First-principles data

Compound; Symmetry; Case; Functional; Remark; Result; measured
tetragonal Co₄Ta₅P₄; I4/m; -; PBE; -; calculated gap between filled and empty bands at the mesh's k-points, which can be wider than the band gap (0 if under 0.1 eV) 0.00 eV; -
hexagonal HgGeS₂; P6̄m2; -; rev-vdW-DF2; doubtful: the cell's symmetry or starting geometry may have kept it from a lower structure; density of states within about 0.2 eV of the Fermi level 0.442 states/eV per atom; -
orthorhombic ordered Hf₀.₅Ti₀.₅Ge; Pmma; -; PBE; -; density of states within about 0.2 eV of the Fermi level 0.496 states/eV per atom; -
rhombohedral CdPbSeTe; R3m; -1.6% [0001] uniaxial strain; r2SCAN; without LO-TO splitting; highest zone-center phonon 134 cm-1; -
monoclinic AlInScN₃; Cm; Cm site ordering, fraction of unlike pairs = 29%; LDA; -; electron effective mass 0.27 m_e; -
WS₂; -; 2D sheet, uniaxially strained in-plane by +3.2%, normal to a shortest lattice vector, remaining dimensions unchanged; HSE06@PBE; -; calculated band gap 1.99 eV; -
GeS; -; sheet, +0.5% biaxial strain in its plane; SevenNet-0 (machine-learned potential); -; "energy relative to the unstrained cell 0.258 meV/atom; mean in-plane stress, positive in tension 0.207 N/m"; -
cubic AgZr₃; Pm3̄m; -1% isotropic strain within the (001) plane; MACE-MPA-0 (machine-learned potential); without LO-TO splitting; highest zone-center phonon 179 cm-1; -
orthorhombic Al₂In₂N₃P; Pmm2; +3% uniaxial deformation along [100], cell otherwise fixed; PBE+D4; -; density of states within about 0.2 eV of the Fermi level 0.065 states/eV per atom; -
cubic LaCuK₂Cl₆; Fm3̄m; P = 2 GPa; PBEsol; -; "lattice constant a 10.20 Å; density 3.092 g/cm³; mean distance to the nearest neighbour 2.675 Å"; -
monoclinic TiNbN₂; C2; -; PBE; -; calculated band gap 0.00 eV; -
tetragonal TaP; I4₁md; -; PBEsol; -; "lattice constant a 3.308 Å; lattice constant c 11.29 Å; density 11.40 g/cm³; mean distance to the nearest neighbour 2.510 Å; shortest distance from P to its first shell of neighbours 2.510 Å; longest distance from P to its first shell of neighbours 2.518 Å"; a = 3.32, c = 11.34 Å (body-centred tetragonal, non-centrosymmetric, single crystal, 300 K, x-ray diffraction), density 11.1 g/cm³
PbSb₂Se₂Te₂; -; 2D sheet; WC; -; calculated smallest direct gap 0.239 eV; -
InGa2BN4; Pm; -; HSE06@PBE; -; calculated smallest direct gap 2.323 eV; -
rhombohedral AlIn₂YO₆; R3; -; SevenNet-l3i5 (machine-learned potential); -; volume 12.2 Å³/atom; -
ZnIn2P2I2; R3m; on the lattice of ZnIn2P2Br2; rev-vdW-DF2; -; calculated band gap 0.00 eV; -